First-principles data

formula & space group & case & method & remark & average volume per atom [Å^3/atom] & measured \\
\hline
tetragonal AgGaS$_{2}$ & P$\bar{4}$m2 & - & HSE06 & - & 21.7 & AgGaS2 (I-42d): volume 21.30 Å³/atom (diffraction) \\
tetragonal NbZn$_{2}$Tl & P4/mmm & - & SevenNet-l3i5 (machine-learned potential) & - & 17.7 & - \\
orthorhombic ZrSnGe$_{2}$O$_{8}$ & Cmmm & m/n superlattice, m = 2, n = 2 & r2SCAN & - & 10.9 & - \\
Sn3Ge3S2Se2Te2 & Pmm2 & 1 + 1 superlattice & HSE06 & - & 26.6 & - \\
rutile NbO$_{2}$ & - & - & r2SCAN & - & 11.8 & NbO2 (I41/a): volume 11.68 Å³/atom (diffraction) \\
tetragonal ordered PbSe$_{0.5}$S$_{0.5}$ & P4/mmm & m/n superlattice, m = 3, n = 3 & PET-MAD-S 1.6 (machine-learned potential) & - & 28.2 & - \\
tetragonal AlSe & I4/mmm & - & HSE06 & - & 19.9 & - \\
tetragonal InAlNSb & P$\bar{4}$m2 & - & PET-OMat-S (machine-learned potential) & - & 20.6 & - \\
hexagonal TaIr$_{3}$ & P6$_{3}$/mmc & - & r2SCAN & - & 14.9 & TaIr3 (Pm-3m): volume 14.67 Å³/atom (diffraction) \\
rhombohedral Hf$_{2}$CoIrNi$_{2}$Si$_{6}$ & R3m & m/n superlattice, m = 2, n = 2 & PET-OMat-S (machine-learned potential) & - & 15.2 & - \\
cubic Laves phase TiCo$_{2}$ & - & - & r2SCAN & - & 11.9 & volume 12.55 Å³/atom (diffraction) \\
NbSiC2 & Pmc21 & - & r2SCAN & - & 11.8 & - \\
tetragonal USbTe & P4/nmm & - & r2SCAN & - & 29.4 & volume 28.15 Å³/atom (diffraction) \\
tetragonal La$_{2}$Lu$_{2}$SiGeO & P4/mmm & m/n superlattice, m = 2, n = 2 & PBEsol & - & 22.4 & - \\
trigonal CV$_{2}$ & P$\bar{3}$m1 & - & PET-MAD-S 1.6 (machine-learned potential) & - & 10.7 & CV2 (Pbcn): volume 10.99 Å³/atom (diffraction) \\
Hf3Sn & Pm-3n & - & PBEsol & - & 21.0 & - \\
rhombohedral SrLaNO & R3m & - & BEEF-vdW & - & 18.6 & - \\
orthorhombic Nb$_{5}$RuSiGe & Pmm2 & m/n superlattice, m = 1, n = 1 & MACE-MPA-0 (machine-learned potential) & - & 16.3 & - \\
orthorhombic Pd$_{5}$Sn & Cmmm & - & LAK & - & 16.9 & - \\
Hf2ZrTiN2 & P2/m & 2 + 2 superlattice & r2SCAN & - & 15.0 & - \\
orthorhombic TiSnS$_{4}$ & P222$_{1}$ & m/n superlattice, m = 2, n = 2 & PBEsol & - & 25.4 & - \\
monoclinic Ti$_{2}$W$_{2}$C$_{3}$ & C2/m & - & PET-MAD-S 1.6 (machine-learned potential) & - & 11.2 & - \\
rhombohedral ordered RuSi$_{0.5}$Ge$_{0.5}$ & R$\bar{3}$m & m/n superlattice, m = 2, n = 2 & PET-MAD-S 1.6 (machine-learned potential) & - & 13.0 & - \\
orthorhombic CrFeCoRu & Pmm2 & m/n superlattice, m = 2, n = 2 & PBEsol & doubtful & 11.3 & - \\